Simulation summary

Crystal	Symmetry	Case	Functional	Atomic volume [Å3/atom]	lab value
Li4Ti2SiGeO10	P-4m2	-	DFT (PBEsol)	10.4	-
M'-yttrium tantalate	-	+0.8% [100] uniaxial strain	MACE-MPA-0+D3(BJ) (machine-learned potential)	12.5	unstrained YTaO4 (P2/c): volume = 12.22 Å³/atom (diffraction)
half-Heusler NiMnSb	F-43m	-	PET-OMat-S (machine-learned potential)	17.2	volume = 17.29 Å³/atom (diffraction)
CoRu5	P-3m1	-	MACE-MPA-0 (machine-learned potential)	13.5	-